Simulation summary

Compound; Symmetry; System; experiment; Functional; Remark; Cell volume per atom [A^3/atom]
Ta2HgBr6; C2/m, monoclinic; -; -; r2SCAN+D3(BJ); -; 27.9
ZrNiSi3; Cmmm; at 12 GPa; -; DFT (PBEsol); -; 13.8
Zr2Cu; I4/mmm, tetragonal; -; volume = 19.33 Å³/atom (diffraction); MACE-MPA-0 (machine-learned potential); -; 19.6
LaFeO3 (lanthanum ferrite); R-3c, rhombohedral; -; LaFeO3 (Pnma): volume = 12.11 Å³/atom (diffraction); CHGNet 0.3.0 (machine-learned potential); -; 12.5
Sc4Pd3; R-3m, rhombohedral; -; -; DFT (PBEsol); -; 19.2
rock-salt tin selenide; Fm-3m, cubic; +2.25% biaxial strain in the (111) plane; unstrained SnSe (Fm-3m): volume = 27.27 Å³/atom (diffraction); AM05; -; 27.5
wurtzite magnesium selenide; -; -; -; DFT (PBEsol); -; 26.1
delafossite LaCuO2; R-3m; -0.8% biaxial strain in the (10-10) plane; unstrained LaCuO2 (R-3m): volume = 18.10 Å³/atom (diffraction); PET-OMat-S (machine-learned potential); -; 18.1
NbVI6; P-31m, trigonal; -; -; DFT-LDA; doubtful; 32.2
LaBi2; Pnma, orthorhombic; -; -; DFT (PBEsol); -; 30.8
Al3B2As5; Imm2; -; -; MS0; -; 19.0
HgMoO4 (mercury(II) molybdate); P2/c, monoclinic; -; HgMoO4 (C2/c): volume = 13.58 Å³/atom (diffraction); HSE06 hybrid DFT; -; 13.2
TiRu4Ge3; Pmmm, orthorhombic; -; -; r2SCAN meta-GGA; -; 13.8
Bi2Si3Se9; P6_3/m, hexagonal; -; -; r2SCAN+D3(BJ); -; 30.4
VCu3; Fm-3m, cubic; -; -; rev-vdW-DF2; -; 12.1
Sr2YBiO2Te3; Cm, monoclinic; -; -; PET-MAD-S 1.6 (machine-learned potential); -; 28.0
Ti4InCN2; P-6m2, hexagonal; -; -; DFT (PBEsol); -; 11.9
Sr2WTiO6; C2/m, monoclinic; -; -; HISS; -; 12.0
MoWGe4; Cmmm, orthorhombic; at 4 GPa; -; r2SCAN meta-GGA; -; 14.7
SrNiGa6; P4/mmm, tetragonal; -; -; r2SCAN meta-GGA; -; 18.3
HfTiPt9In; I4/mmm, tetragonal; at 2 GPa; -; r2SCAN meta-GGA; -; 15.7
Ni4B; R-3m; -; -; DFT (PBEsol); -; 9.9
Ag2CdSnTe4; I-42m; +2% uniaxial strain along [001]; -; DFT (PBEsol); -; 32.9
Zn2In2S5; R3m; -2.25% biaxial strain in the (11-20) plane; unstrained Zn2In2S5 (R3m): volume = 22.00 Å³/atom (diffraction); HSE06+D3; -; 21.3
Al8N2P4SbAs; Amm2, orthorhombic; -1.5% uniaxial strain along [001]; -; r2SCAN meta-GGA; -; 18.4
CH4N2Se; Pmc2_1, orthorhombic; at 2 GPa; -; r2SCAN+D3(BJ); -; 10.1
Ba5Hf4O13; I4/mmm; -2% uniaxial strain along [001]; -; r2SCAN meta-GGA; -; 15.0
InGaNSb; P3m1, trigonal; at 3 GPa; -; MACE-MPA-0 (machine-learned potential); -; 19.8
BeSe (beryllium selenide); P6_3/mmc, hexagonal; at 6 GPa; -; HSE06 hybrid DFT; -; 13.8
Be2Zn3Se2Te3; R3m, rhombohedral; -; -; r2SCAN meta-GGA; -; 24.0
PtPd5As; P4/mmm, tetragonal; -0.75% biaxial strain in the (001) plane; -; DFT (PBEsol); -; 15.2
Cu6Ge; R-3m; at 4 GPa; -; SevenNet-0 (machine-learned potential); -; 12.0